monoclinic Ni3 Sn4 in C2/m; DFT-r2SCAN; lattice constant a: 12.19 Å; lattice constant b: 4.060 Å; lattice constant c: 5.208 Å; density: 8.691 g/cm³; mean distance to the nearest neighbour: 2.587 Å; β of the conventional cell: 105.1 ° [experimental value: a = 12.214, b = 4.06, c = 5.219 Å (diffraction, on the paper's own axes), density = 8.65 g/cm³ (298 K)]
hexagonal Mo1 S2 Se2 W1 in P-6m2, arsenic dopant on a sulfur site (As_S), +1.5% biaxial strain in the (0001) plane (indexed on the ordered cell), 25% As doping; DFT (LDA) (remark: doubtful); net spin moment of the cell: 0.001 μB; largest spin moment on one atom: 0.000 μB
GaAl5As6 in Pmm2; DFT-PBE; energy of formation: -0.46 eV per atom
rutile vanadium dioxide in P4_2/mnm; BLYP (remark: doubtful: it includes the strain energy of another functional's geometry); energy of formation: -2.44 eV per atom [experimental value: formation enthalpy = -713 kJ/mol, or -2.46 eV/atom (tetragonal)]